formula, symmetry, functional, remark, result, measured
BiSn2Te2, R-3m, r2SCAN meta-GGA, -, localised surface plasmon Q factor (−ε1/ε2) for 350 nm light 2.16; power reflection coefficient at 350 nm 79 %; luminous transmittance in daylight (10 nm film) 10 %; absolute reflectance anisotropy between polarizations at 350 nm 0 points, -
tetragonal Be2TiO4, "I-42d, tetragonal", "r²SCAN, of the electrons alone, at long wavelengths", -, refraction index 2.046; birefringence δ 0.162, -
rhombohedral BiSbTeSe2, "R3m, rhombohedral", r²SCAN+rVV10, -, wavenumber of the lowest optical phonon at the Γ point 47 cm^-1; highest phonon frequency at Γ with the non-analytical term correction 187 cm^-1; average frequency ω_avg of the polar lattice vibrations 61 cm^-1, -
orthorhombic RaBaPb, "Pnma, orthorhombic", HSE06 hybrid DFT, -, theoretical minimum direct energy gap 0.22 eV; volumetric mass density 6.62 g/cm^3; energy above the lowest-energy combination of other phases 20 meV atom⁻¹, -
rhombohedral potassium fluoroboratoberyllate (KBe2(BO3)F2), "R-3c, rhombohedral", r²SCAN+rVV10, -, volumetric mass density 2.54 g/cm^3; energy above the lowest-energy combination of other phases -22 meV atom⁻¹; cohesive energy 5.89 eV per atom, KBe2(BO3)F2 (R32): density 2.4 g/cm³ (single crystal)
cubic potassium tetrahydridoborate (KBH4), "F-43m, cubic", r2SCAN meta-GGA, -, average volume per atom 13.9 Å³ per atom, KBH4 (P42/nmc): volume 12.01 Å³/atom (diffraction)
trigonal PrAgCl4, "P3, trigonal", HSE06 hybrid DFT, 4f levels left out, theoretical minimum direct energy gap 4.96 eV, -
orthorhombic NaCuO, "Cmcm, orthorhombic", r2SCAN meta-GGA, -, theoretical Kane energy at the minimum direct band gap 0.82 eV, -